Calculated properties

Cs3SbTe3 [R3m, #160], lead dopant on an antimony site (Pb_Sb), substituted fraction x = 1/4 / PBE0 / theoretical HOMO-LUMO energy gap ΔEHL: 1.470 eV / total spin moment per cell: 1 Bohr magnetons / largest on-site spin moment: 0.156 Bohr magnetons
Ga4In4SSe7 [Cm, #8], iron dopant on a gallium site (Fe_Ga) (site 1 of 4), substituted fraction x = 1/8 / DFT-r2SCAN / total spin moment per cell: 4.933 Bohr magnetons / largest on-site spin moment: 3.640 Bohr magnetons
NiFe2Pt2Si2 [Cm, #8] / DFT-HSE06 / net spin moment: 0.95 μB per atom
Al2CuNi [P4/mmm, #123], (110) surface plane, 4.1 Å thin film / SCAN+rVV10 / electron work function: 4.91 eV
HgO [C2/c, #15], neutral oxygen vacancy (V_O), 36-atom host supercell / HSE06+D3(BJ) / theoretical max. energy gap near EF: 2.516 eV / theoretical HOMO-LUMO energy gap ΔEHL: 2.516 eV [experiment: undoped HgO (Pnma): band gap = 2.2 eV (at an unstated temperature)]
Cr5V3 [Im-3m, #229] / DFT-PBEsol / N(E) within ~0.4 eV of EF: 0.762 states/eV per atom
SnIrCe [P-62m, #189], silver dopant on an iridium site (Ag_Ir) (next to 3 Ce and 6 Sn), substituted fraction x = 1/9 / DFT-PBEsol (remark: doubtful) / total spin moment per cell: 2.841 Bohr magnetons
In8Sr [I4/mmm, #139], (100) surface plane, 9.8 Å thin film / DFT (LDA) (remark: doubtful: the cells may differ in a second way, such as a distortion that only some of them made, so their differences needn't come from the stated change) / N(E) within ~0.2 eV of EF: 0.468 states/eV per atom
Mg4La2PtAg [Amm2], (110) surface, 9.7 Å film / HSEsol / electron work function: 3.48 eV
AgMoZr6 [C2/m, #12], (100) surface plane, 11.6 Å thin film / DFT (LDA) / electron work function: 4.23 eV
delafossite PdCoO2 [R-3m], Ti substituting for Co, 1 in 7 / DFT-r2SCAN / substitutional energy: -4.51 eV
TiWAg3Al3 [Pmmm] / PET-OMAD-S (machine-learned potential) / cell volume per atom: 16.0 Å^3/atom